Within r2SCAN meta-GGA, the (11-20) surface plane of Ba2SrZn2Ga2 [R-3m, no. 166] (6.7 Å film) is found to have a surface formation energy of 0.6 J m⁻². Within r2SCAN+D3(BJ), the (11-20) surface plane of TiTa6Nb2 [P-3m1, no. 164] (9.2 Å film) is found to have a surface formation energy of 2.9 J m⁻². Neutral interstitial lanthanum in La8SiSb5 [I-4, no. 82] (28-atom cell, from the pure elements) was studied in TM (remark: doubtful: it includes the strain energy of another functional's geometry), where its E_f equals 1.7 eV. Ag substituting for Cu (site 1 of 2) in SrCu3O4 [Cmmm] (1 in 12) was studied in GGA-PBEsol, where its unit-cell edge length a equals 5.467 Å, its b-axis length equals 10.94 Å, its c-axis length equals 3.555 Å, its mean dopant-site bond length (CN = 4) equals 2.202 Å and its volumetric strain based on volume per atom equals 1.091 %. Substitutional indium on the germanium site in CaCo2SiGe [I4mm, no. 107] (11.1% In) was studied in HSE12s, where its average DOS within approximately ±0.4 eV of the Fermi level equals 0.231 states/eV per atom. Within MS0, a neutral vacancy on the nickel sublattice (next to 2 In, 6 Ni and 3 Sb) in Ni6In2BiSb [P-6m2, no. 187] (30-atom cell, from the pure elements) (remark: doubtful: it includes the strain energy of another functional's geometry) is found to have an E_f of -0.1 eV. The (110) surface plane of Y3Ru2Au [P4/mmm, no. 123] (7.2 Å film) was studied in HSE06 hybrid DFT, where its calculated band gap equals 0.0 eV. TiCoAl [P-62m, no. 189] was studied in PET-OMat-S (machine-learned potential), where its formation energy from the elements equals -0.5 eV per atom. Within r2SCAN meta-GGA, ZrSe [P4/nmm, no. 129] is found to have a calculated band gap of 0.0 eV. Within GGA-PBEsol, the (110) surface plane of Mg4Sc5Al [P4/mmm, no. 123] (9.9 Å film) is found to have a surface formation energy of 1.2 J m⁻². Substitutional carbon on the nitrogen site in Na5WNO4 [Cmc2_1, no. 36] (1 in 4) was studied in r2SCAN meta-GGA, where its total magnetic moment per cell equals 1 Bohr magnetons and its max. atomic spin moment m_s equals 0.403 Bohr magnetons. Within r2SCAN meta-GGA, Nb8Al [Fmmm, no. 69] is found to have a unit-cell edge length a of 4.618 Å, a b-axis length of 9.823 Å and a c-axis length of 14.13 Å. Within HSE06+D3, Te2O3F2 [P-1] is found to have a unit-cell edge length a of 5.223 Å, a b-axis length of 6.234 Å, a c-axis length of 6.985 Å, a density ρ of 5.390 g/cm³, a nearest-neighbor distance averaged over all atoms of 1.902 Å and an average interlayer spacing of 6.465 Å. Experimentally, Te2O3F2 (P-1) has a = 5.153, b = 6.257, c = 6.888 Å (single crystal, single-crystal X-ray diffraction, on the paper's own axes). Within r2SCAN+SOC, YAgAl [P-62m, no. 189] (remark: doubtful: it includes the strain energy of another functional's geometry) is found to have a formation energy from the elements of -0.5 eV per atom. TiNb7 [I4/mmm, no. 139] was studied in PET-OMAD-S (machine-learned potential), where its compression modulus equals 140 GPa. The (100) surface plane of avogadrite (KBF4) (8.6 Å film) was studied in GGA-PBEsol, where its electron affinity (EA) equals 1.0 eV. Within r2SCAN meta-GGA, C substituting for Si in Ca3SiO [Imma] (1 in 6) (remark: doubtful: the result may have an error that comes from the set-up or the analysis) is found to have a mean dopant-site bond length (CN = 12) of 3.255 Å. The (010) surface of RbInP [C2/m] (8.3 Å film) was studied in r2SCAN meta-GGA, where its calculated smallest direct gap equals 0.940 eV. Within r2SCAN meta-GGA, substitutional lead on the lanthanum site in double perovskite MgLa2GeO6 (1 in 6) is found to have a substitution energy of 7.7 eV. Within HSE06 hybrid DFT, the (110) surface plane of LiSb3O4Cl2 [Amm2, no. 38] (3.7 Å film) is found to have an ionisation energy of 6.2 eV. The (010) surface plane of RaAg2SnS4 [I222, no. 23] (10.8 Å film) was studied in GGA-PBEsol, where its electron affinity (EA) equals 4.1 eV. A (11-20)-oriented slab of YHfP2 (about 8 Å thick (on the ordered crystal's own axes), with Er for the outermost Y) was studied in GGA-PBEsol, where its nearest-neighbor distance averaged over all atoms equals 2.565 Å, its out-of-plane distance between the outermost atoms equals 5.946 Å and its substituent–host NN distance in the slab equals 2.731 Å. Within r2SCAN meta-GGA, a neutral vacancy on the uranium sublattice in Rb2UO4 [I4/mmm, no. 139] (35-atom cell) is found to have a calculated energy gap between occupied and unoccupied states of 0.000 eV. Within r2SCAN meta-GGA, a neutral vacancy on the aluminum sublattice in V3Al [Cmmm, no. 65] (36-atom cell, Al-rich) is found to have an E_f of 2.1 eV. A neutral lattice vacancy (site 3 of 4) in I [C2, no. 5] (24-atom cell, from the pure elements) was studied in HSE06+D3(BJ) (remark: doubtful: it includes the strain energy of another functional's geometry), where its E_f equals 1.1 eV. Within DFT-LDA, the (11-20) surface plane of Ba2AgSi [R3m, no. 160] (4.6 Å film) (remark: doubtful: it includes the strain energy of another functional's geometry) is found to have a surface formation energy of 0.7 J m⁻². Substitutional aluminum on the silicon site in ZrCoSi [P4/nmm, no. 129] (1 in 8) was studied in GGA-PBEsol, where its average DOS within approximately ±0.4 eV of the Fermi level equals 0.758 states/eV per atom. Within HISS, the (110) surface plane of SnGeO4 [I4_1md, no. 109] (9.2 Å film) is found to have an electron affinity (EA) of 5.5 eV. A neutral In vacancy (11-fold site) in CuIn2 [I41/acd] (24-atom cell, Cu-rich) was studied in r2SCAN meta-GGA, where its E_f equals 1.0 eV. Au5Ag [P4/mmm, no. 123] was studied in r2SCAN meta-GGA, where its unit-cell edge length a equals 2.923 Å and its c-axis length equals 12.27 Å. Substitutional antimony on the germanium site (site 1 of 4) in Ge4Si5C3 [P3m1, no. 156] (1 in 12) was studied in r2SCAN meta-GGA, where its substitution energy equals 0.7 eV. Within MS1, MgBeCd2Te4 [Cm, no. 8] is found to have an electron effective mass of 0.13 m_0.